PET-OMAD-S+D3(BJ) (machine-learned potential) gives C14H16Ag2N6O8 (P-1) (at 2 GPa) (remark: without LO-TO splitting) a top zone-centre optical mode of 3134 cm⁻¹.
MACE-MPA-0 (machine-learned potential) predicts that SrIr2SiGe (I4mm) (remark: without LO-TO splitting) has a top zone-centre optical mode of 326 cm⁻¹.
SevenNet-l3i5 (machine-learned potential) gives Mn3Fe7Ni2Pd2 (P4mm) (remark: without LO-TO splitting) a top zone-centre optical mode of 309 cm⁻¹.
rigid-ion Morse (force field) gives ordered Ba1.5Sr0.5GeO4 (Amm2) (remark: without LO-TO splitting) a top zone-centre optical mode of 791 cm⁻¹.
PBEsol predicts that HfKS2 (R-3m) (remark: without LO-TO splitting) has a top zone-centre optical mode of 334 cm⁻¹.
PET-OMat-S (machine-learned potential) predicts that ordered CoS0.25Se0.5Te0.25 (C222) (remark: without LO-TO splitting) has a top zone-centre optical mode of 484 cm⁻¹.
PBEsol predicts that Ge3Pd4Ti (I4/mmm) (remark: without LO-TO splitting) has a top zone-centre optical mode of 229 cm⁻¹.
SevenNet-l3i5 (machine-learned potential) gives NbNi3 (P6_3/mmc) (remark: without LO-TO splitting) a top zone-centre optical mode of 249 cm⁻¹.
SevenNet-l3i5 (machine-learned potential) predicts that O3SnZr (Amm2) (remark: without LO-TO splitting) has a top zone-centre optical mode of 529 cm⁻¹.
r²SCAN+D3(BJ) gives C15H7Cl2N4O2 (P21/c) (at 1 GPa) (remark: without LO-TO splitting) a top zone-centre optical mode of 3268 cm⁻¹.
EAM (force field) predicts that FeNi8Ag2 (C2/m) (remark: without LO-TO splitting) has a top zone-centre optical mode of 270 cm⁻¹.
rVV10 gives C26H26S2 (P-1) (at 2 GPa) (remark: doubtful: the cell isn't fully relaxed; without LO-TO splitting) a top zone-centre optical mode of 3149 cm⁻¹.
PBEsol gives AsGa3Te3 (R3m) (remark: without LO-TO splitting) a top zone-centre optical mode of 161 cm⁻¹.
r²SCAN+D3(BJ) gives C2H6Zn (P2_1/c) (at 4 GPa) (remark: without LO-TO splitting) a top zone-centre optical mode of 3157 cm⁻¹.
MACE-MPA-0 (machine-learned potential) predicts that AlC3Cr2Ti2 MAX phase (remark: without LO-TO splitting) has a top zone-centre optical mode of 641 cm⁻¹.
PBEsol gives MgO3Ti (Cmcm) (remark: without LO-TO splitting) a top zone-centre optical mode of 702 cm⁻¹. As measured, MgO3Ti (R-3) has a highest zone-centre phonon of 714 cm⁻¹ (powder, 293 K, Raman spectroscopy).